DFT results

We ran DFT (PBEsol) on diamond-cubic germanium and found that its bulk modulus is 68 GPa. In experiments on Ge (Fd-3m), the bulk modulus is 76.8 GPa. When PbSnSSe in Pmm2, #25 is calculated with DFT (PBE), the bulk modulus is 40 GPa. We ran PET-MAD-S 1.6 (machine-learned potential) on AgMg2GaSe4 in Pmn21, #31 and found that its bulk modulus is 50 GPa. When MgHf2O5 in Cmcm, #63 is calculated with DFT (PBE), the bulk modulus is 151 GPa. When PtSi4 in P4/nbm, #125 is calculated with PET-OMat-S (machine-learned potential), the bulk modulus is 127 GPa. We ran DFT (PBE) on niobium (Nb) in Im-3m, #229 and found that its bulk modulus is 171 GPa. As measured, Nb (Im-3m) has a bulk modulus of 170 GPa (polycrystal, 293 K). We ran PET-MAD-S 1.6 (machine-learned potential) on Ta2NbWO6 in Cm and found that its bulk modulus is 209 GPa. When ZrSiC2 in R3m, #160 is calculated with SevenNet-l3i5 (machine-learned potential), the bulk modulus is 151 GPa. We ran Stillinger-Weber (force field) on ordered ZnS0.5Te0.5 in P3m1, #156 and found that its bulk modulus is 95 GPa. When Ta2WNb3C3N3 in P31m, #157 is calculated with PET-OMat-S (machine-learned potential), the bulk modulus is 314 GPa. We ran MACE-MPA-0 (machine-learned potential) on Lu4ScGaAl2O12 in R3, #146 and found that its bulk modulus is 179 GPa. We ran MACE-MPA-0 (machine-learned potential) on Cd2Sn3O8 in C2/m and found that its bulk modulus is 105 GPa. We ran MACE-MPA-0 (machine-learned potential) on W3Ge2Si4 in C2/m, #12 and found that its bulk modulus is 259 GPa. When AlGa3Sb2As2 in Fmm2, #42 is calculated with PET-OMat-S (machine-learned potential), the bulk modulus is 52 GPa. We ran DFT (PBEsol) on LiCuAl10O16 in P2/m, #10 and found that its bulk modulus is 209 GPa. We ran EAM (force field) on AgAl5 in C2/m, #12 and found that its bulk modulus is 91 GPa. When Cs2ScTlCl6 in Fm-3m, #225 is calculated with DFT (PBEsol), the bulk modulus is 22 GPa. When rock-salt ZrC in Fm-3m is calculated with r2SCAN meta-GGA, the bulk modulus is 231 GPa. Experiment gives it a bulk modulus of 227.9 GPa (NaCl type). We ran PET-OMAD-S (machine-learned potential) on Ta3WN4 in P-6m2, #187 and found that its bulk modulus is 330 GPa. When Pt3PdBi7Sb in R3 is calculated with MACE-MPA-0 (machine-learned potential), the bulk modulus is 80 GPa. We ran r2SCAN meta-GGA on Ba2ZrTaO6 in Fm-3m, #225 and found that its bulk modulus is 177 GPa. When zinc telluride (ZnTe) in F-43m, #216 is calculated with DFT-LDA, the bulk modulus is 56 GPa. In the lab, ZnTe (F-43m) shows a bulk modulus of 51 GPa (cubic ZnS type, mean cation polyhedral modulus, equals crystal's by symmetry). We ran DFT (PBE) on TiNiGe2 in Pmn21 and found that its bulk modulus is 108 GPa. We ran MEAM (force field) on magnesium (Mg) in Im-3m, #229 and found that its bulk modulus is 37 GPa. In experiments on Mg (hcp, P63/mmc), the bulk modulus is 35.5 GPa (from elastic constants).